First-principles data

We ran HSE06 on Mg4InPTe4 [Cmc21] and found that its cell volume per atom is 32.0 Å³/atom.
When TaTiC2 [P63/mmc] is calculated with r²SCAN, the cell volume per atom is 10.6 Å³/atom.
When AlCa3LiAs2S2 [P2/m] is calculated with r2SCAN+rVV10, the cell volume per atom is 21.7 Å³/atom.
We ran r2SCAN+U+rVV10 on Ti2Mn2F15 [C2] and found that its cell volume per atom is 12.0 Å³/atom.
We ran r2SCAN+rVV10 on Be4Hg14GdLiSe20 [P1] and found that its cell volume per atom is 25.9 Å³/atom.
We ran GGA-PBEsol on ThFe4P12 [Im-3] and found that its cell volume per atom is 13.6 Å³/atom. Measurements on it find a volume of 13.96 Å³/atom (diffraction).
We ran HSE06 on Al7GeV7BO28 [P1] and found that its cell volume per atom is 11.2 Å³/atom.
We ran r²SCAN on Sn3Sr9O2 [P-3m1] and found that its cell volume per atom is 30.6 Å³/atom.
We ran r²SCAN on KBC7 [Pmmm] and found that its cell volume per atom is 13.1 Å³/atom.
When Ta5P4 [I4/m] is calculated with r²SCAN, the cell volume per atom is 17.4 Å³/atom.
We ran r²SCAN on Sc3Te4 [I-43m] and found that its cell volume per atom is 28.9 Å³/atom.
We ran r2SCAN+rVV10 on HfNa2Cs2O4 [Ibam] and found that its cell volume per atom is 19.8 Å³/atom.
We ran r²SCAN on Zr6In2C3S6 [P-31m] and found that its cell volume per atom is 19.2 Å³/atom.
When Zr2LaBaAsO5 [P4/nmm] is calculated with r²SCAN, the cell volume per atom is 17.1 Å³/atom.
We ran r2SCAN+rVV10 on Mg3ZnTeSe3 [P3m1] and found that its cell volume per atom is 26.7 Å³/atom.
When Sc4Rb5O8 [Cmmm] is calculated with r2SCAN+rVV10, the cell volume per atom is 22.4 Å³/atom.